Mn3HgSTe3 in P3m1 by DFT (PBE) → density of states N(E) averaged over approximately E_F ± 0.2 eV 0.261 states/eV per atom, spin polarization near E_F -37.88 %, largest local spin magnetic moment μ_spin 4.823 μB
Sn2GeTe3 in No. 164, +2% equibiaxial strain in (0001) by DFT (PBEsol) (remark: doubtful) → total energy per atom referenced to zero strain 2.630 meV atom⁻¹
indium fluoride in No. 167, at a pressure of 10 GPa by r2SCAN meta-GGA → lattice parameter a 4.828 Å, theoretical density 5.831 g/cm^3, mean nearest-neighbour (NN) spacing 2.052 Å, min. F–1NN distance 2.052 Å, distance from fluorine to the furthest atom in its first coordination sphere 2.052 Å, change in cell volume -16.23 %; vs lab value: InF3 (R-3c) at ambient pressure: a = 5.41, c = 14.377 Å (diffraction); InF3 (hexagonal, R-3c) at ambient pressure: density = 4.39 g/cm³ (298 K)
WHfS3Se in No. 156 by PBE+D3(BJ) → formation energy per atom -1.1 eV per atom
CsFeBr4 in P4/mmm by r2SCAN+rVV10 (remark: doubtful: it includes the strain energy of another functional's geometry) → formation energy per atom -1.3 eV per atom
SrCaCo2O4 in No. 139, +1.5% (110) biaxial strain, out-of-plane dimension fixed by DFT (PBE) → mean nearest-neighbour (NN) spacing 2.092 Å, min. Ca–1NN distance 2.587 Å, distance from calcium to the furthest atom in its first coordination sphere 2.608 Å
AgCu2In in F-43m by DFT (PBEsol) → lowest Γ-point phonon frequency excluding acoustic modes (imaginary reported as negative) 115.6 cm^-1
Ga2AlP2As in No. 156 by r2SCAN meta-GGA (remark: without LO-TO splitting) → highest Γ-point phonon frequency 429 cm^-1
Zr2SSe3 in No. 156 by HSEsol → calculated energy band gap 0.7 eV
MgAl2S2Se2 in No. 166 by SCAN (remark: doubtful: it includes the strain energy of another functional's geometry) → formation energy per atom -1.3 eV per atom
SnGe7Se8 in No. 8 by r2SCAN+rVV10 (remark: doubtful) → hole conductivity effective mass (directional harmonic mean) 1.176 mₑ
HgV2S4 in Fd-3m by MACE-MPA-0 (machine-learned potential) → bulk modulus 71 GPa
germanium monosulfide in No. 186 by vdW-DF-C09 → formation energy per atom -0.3 eV per atom; vs lab value: GeS (orthorhombic, Pnma): formation enthalpy = -69 kJ/mol
B3 magnesium oxide by DFT (PBE) → average high-frequency dielectric constant 3.030, orientationally averaged refractive index in the long-wavelength limit 1.741, birefringence (n_e − n_o) 0.000; vs lab value: MgO (Fm-3m): refractive index = 1.735 (at 589 nm); MgO (phase not stated): electronic permittivity = 2.95 (square of refractive index, labelled sodium D line)
NiAl7 in No. 139 by DFT-LDA → density of states N(E) averaged over approximately E_F ± 0.2 eV 0.318 states/eV per atom
GaAl3O6 in No. 8 by r2SCAN meta-GGA (remark: doubtful: it includes the strain energy of another functional's geometry) → formation energy per atom -3.0 eV per atom